Calculated properties

hybrid DFT (HSE06) predicts that Tl₂MgSiTe₄ (I4̄2m) (ε_[100] = +1.5%, uniaxial) has a volume of 33 Å³ per atom.
vdW-DF-C09 gives AlCu₂Pt (F4̄3m) a volume of 13 Å³ per atom.
rVV10 predicts that BiZnI (Cmcm) has a volume of 37 Å³ per atom.
DFT (LDA) predicts that ZnScPO (R3̄m) has a volume of 14 Å³ per atom.
DFT (r2SCAN) predicts that LuRb₂CsI₆ (R3) has a volume of 53 Å³ per atom.
BLYP gives W₃Nb (Immm) (at 8 gigapascals) a volume of 17 Å³ per atom.
DFT-PBEsol gives cubic perovskite NbBaO₃ a volume of 14 Å³ per atom. As measured, NbBaO3 (Pm-3m) has a volume of 13.18 Å³/atom (diffraction).
PET-OMat-S (machine-learned potential) gives Nb3Mo3PtAl (Pmm2) a volume of 17 Å³ per atom.
DFT (LDA) gives Sn₂TiSe₆ (C2/m) (ε_[010] = -3.6%, uniaxial) a volume of 23 Å³ per atom.
DFT-PBEsol predicts that CrMoTi₂ (Fm3̄m) (remark: not the ground state) has a volume of 15 Å³ per atom.
DFT (r2SCAN) predicts that half-Heusler NiLuSb (at 2 gigapascals) has a volume of 20 Å³ per atom. As measured, NiLuSb (F-43m) at ambient pressure has a volume of 20.04 Å³/atom (diffraction).
DFT-PBEsol gives Al₄Ir₅Ta (P4/mmm) a volume of 14 Å³ per atom.
DFT-PBEsol gives GaNb₂Ti (P4/mmm) a volume of 16 Å³ per atom.
hybrid DFT (HSE06) predicts that AlCuTa (Imma) has a volume of 14 Å³ per atom.
rVV10 predicts that PtLaZn (P4/nmm) has a volume of 23 Å³ per atom.
SevenNet-0 (machine-learned potential) predicts that BiAgEu (P6₃mc) has a volume of 29 Å³ per atom. As measured, BiAgEu (P63/mmc) has a volume of 27.94 Å³/atom (diffraction).